Simulation summary

ScRh3B2 [P6/mmm] by r2SCAN (remark: without LO-TO splitting) => top zone-centre optical mode 637 cm⁻¹
FeNiO3 [R-3] by r2SCAN (remark: without LO-TO splitting) => top zone-centre optical mode 606 cm⁻¹
trigonal Mo3WS6Te2 [P3m1, trigonal] by r²SCAN+rVV10 (remark: without LO-TO splitting) => top zone-centre optical mode 459 cm⁻¹
rhombohedral PtCoF6 [R-3, rhombohedral], +1.6% biaxial strain in the (10-10) plane by PBEsol (remark: without LO-TO splitting) => top zone-centre optical mode 542 cm⁻¹
rhombohedral GaTa2Ge [R3m, rhombohedral] by r2SCAN (remark: without LO-TO splitting) => top zone-centre optical mode 243 cm⁻¹
tetragonal ordered CdS0.75Se0.25 [I4/mmm, tetragonal], -1% uniaxial strain along [100] by PBEsol (remark: without LO-TO splitting) => top zone-centre optical mode 243 cm⁻¹
trigonal Cd3Se2Te [P3m1, trigonal], +1.5% biaxial strain in the (0001) plane by bond-order (force field) (remark: without LO-TO splitting) => top zone-centre optical mode 214 cm⁻¹
CaMgS2O8 [R-3] by PET-MAD-S 1.6+D3(BJ) (machine-learned potential) (remark: without LO-TO splitting) => top zone-centre optical mode 1177 cm⁻¹
ScAuCu [Cmcm] by PET-OMat-S (machine-learned potential) (remark: without LO-TO splitting) => top zone-centre optical mode 216 cm⁻¹
orthorhombic CuGeO3 [Pmma, orthorhombic] by MACE-MPA-0+D3(BJ) (machine-learned potential) (remark: not the ground state; without LO-TO splitting) => top zone-centre optical mode 707 cm⁻¹; vs observed: highest zone-centre phonon = 879 cm⁻¹ (Raman scattering)
monoclinic In5N2PAs2 [Cm, monoclinic] by r2SCAN (remark: without LO-TO splitting) => top zone-centre optical mode 506 cm⁻¹
HgTe [F-43m], +2.4% biaxial strain in the (001) plane, other dimensions held by SOGGA (remark: without LO-TO splitting) => top zone-centre optical mode 101 cm⁻¹; vs observed: HgTe (zinc blende, F-43m): highest zone-centre phonon = 116 cm⁻¹ (film, 1.5 K, resonant Raman scattering)
rhombohedral LaNa2O6I [R-3, rhombohedral], +2% biaxial strain in the (11-20) plane, other dimensions held by PBEsol (remark: without LO-TO splitting) => top zone-centre optical mode 709 cm⁻¹
tetragonal PbMg2SiP4 [I-4, tetragonal] by PBEsol (remark: without LO-TO splitting) => top zone-centre optical mode 459 cm⁻¹
cubic AlRhZnTa [F-43m, cubic] by PET-OMAD-S (machine-learned potential) (remark: without LO-TO splitting) => top zone-centre optical mode 264 cm⁻¹
rhombohedral ZrSc2CaO6 [R3, rhombohedral], at 5 GPa by r²SCAN+D3(BJ) (remark: without LO-TO splitting) => top zone-centre optical mode 693 cm⁻¹
K3NaMoWO8 [P3m1] by HSE06 (remark: without LO-TO splitting) => top zone-centre optical mode 978 cm⁻¹
hexagonal MgBaOPo [P63mc, hexagonal], +3% biaxial strain in the (0001) plane by HSE06 (remark: without LO-TO splitting) => top zone-centre optical mode 636 cm⁻¹
orthorhombic Cs2P2SO5 [Imm2, orthorhombic], -1% biaxial strain in the (001) plane by PBEsol (remark: without LO-TO splitting) => top zone-centre optical mode 1224 cm⁻¹
tetragonal AlZnBSe4 [I-4, tetragonal], on the lattice of ZnAlBS4 by PBEsol (remark: without LO-TO splitting) => top zone-centre optical mode 646 cm⁻¹
tetragonal Ru2YLuSi2 [P4mm, tetragonal] by PBEsol (remark: without LO-TO splitting) => top zone-centre optical mode 359 cm⁻¹
tetragonal GaInCu2Te4 [I-42m, tetragonal] by PET-OMat-S (machine-learned potential) (remark: without LO-TO splitting) => top zone-centre optical mode 201 cm⁻¹
tetragonal AlW2 [I4/mcm, tetragonal] by HSE12s (remark: without LO-TO splitting) => top zone-centre optical mode 553 cm⁻¹
trigonal TaSnGe2 [P3m1, trigonal] by PET-OMat-S (machine-learned potential) (remark: without LO-TO splitting) => top zone-centre optical mode 274 cm⁻¹
monoclinic KRbCs2F4 [P2/m, monoclinic] by HSE06 (remark: without LO-TO splitting) => top zone-centre optical mode 240 cm⁻¹
In3GaSe4 [R3m], +1.6% uniaxial strain along [11-20] by rVV10 (remark: without LO-TO splitting) => top zone-centre optical mode 239 cm⁻¹
trigonal B4P3Sb [P3m1, trigonal] by GFN1-xTB (tight binding) (remark: without LO-TO splitting) => top zone-centre optical mode 782 cm⁻¹
monoclinic Ba2N2Br [C2/c, monoclinic] by PET-OMat-S (machine-learned potential) (remark: without LO-TO splitting) => top zone-centre optical mode 1284 cm⁻¹
tetragonal Al2BP3 [I-4m2, tetragonal], +4.5% shear strain between [001] and [110] by r2SCAN (remark: without LO-TO splitting) => top zone-centre optical mode 653 cm⁻¹
tetragonal Rh3Nb2Ta [P4/mmm, tetragonal] by HSE06 (remark: without LO-TO splitting) => top zone-centre optical mode 219 cm⁻¹
scheelite-type VScO4 [I41/a, tetragonal], +0.75% biaxial strain in the (001) plane by PBEsol (remark: without LO-TO splitting) => top zone-centre optical mode 815 cm⁻¹; vs observed: unstrained VScO4 (I41/a): highest zone-centre phonon = 826.1 cm⁻¹ (powder, Raman)
tetragonal RbKH2F4 [I422, tetragonal], at 4 GPa by r²SCAN+D3(BJ)-ATM (remark: without LO-TO splitting) => top zone-centre optical mode 1467 cm⁻¹